optB88-vdW gives lutetium sulfide (Lu₂S₃) in C2/c, monoclinic a theoretical band gap of 1.58 eV. Experiment gives Lu2S3 (R-3c) a band gap of 3.44 eV (295 K, optical absorption edge).
HSE06 hybrid DFT gives BiBa₂I in R3̄m, rhombohedral a theoretical band gap of 1.47 eV.
rSCAN gives PtPd₂Hf in P4/mmm, tetragonal a theoretical band gap of 0.00 eV.
RS-DDH gives Mg₆SeO₅ in P31m, trigonal a theoretical band gap of 5.10 eV.
evGW0@r2SCAN predicts that barium orthosilicate (Ba₂SiO₄) in I4/mmm, tetragonal has a theoretical band gap of 4.65 eV.
evGW0@r2SCAN gives GaIn₂Y₂N₅ in R3̄m, rhombohedral a theoretical band gap of 1.98 eV.
HSE06 hybrid DFT predicts that NbCrMo in Imma has a theoretical band gap of 0.00 eV.
HSEsol gives PdPtTa₂ in Cmmm, orthorhombic (+1.5% biaxial strain in the (001) plane, other dimensions held) a theoretical band gap of 0.00 eV.
HSE06 hybrid DFT predicts that BaAs in P-62m has a theoretical band gap of 0.98 eV.
DD-PBE0 predicts that GeSi₅C₆ in Pmm2, orthorhombic (on the lattice of SnSi5C6) has a theoretical band gap of 2.19 eV.
DD-r2SCANH predicts that AcRbSe₂ in P6₃/mmc, hexagonal has a theoretical band gap of 4.19 eV.
r2SCAN-L predicts that Sr2Au3Ge in R-3m (+1.5% biaxial strain in the (0001) plane, other dimensions held) has a theoretical band gap of 0.00 eV.
HISS gives TiZrBSe in P6̄m2, hexagonal a theoretical band gap of 0.00 eV.
v2-sregTM gives silver gallium oxide (AgGaO₂) in I4̄2d, tetragonal (+2.4% uniaxial strain along [110], other dimensions held) a theoretical band gap of 0.20 eV. When unstrained AgGaO2 (R-3m) is measured, the optical gap is 2.38 eV (optical onset).
WC predicts that Sc2CoIn in P4/mmm (-1% biaxial strain in the (100) plane) has a theoretical band gap of 0.00 eV.
HSE06 hybrid DFT gives InCr₂B₂ in Cmmm, orthorhombic (+4.5% uniaxial strain along [010], other dimensions held) a theoretical band gap of 0.00 eV.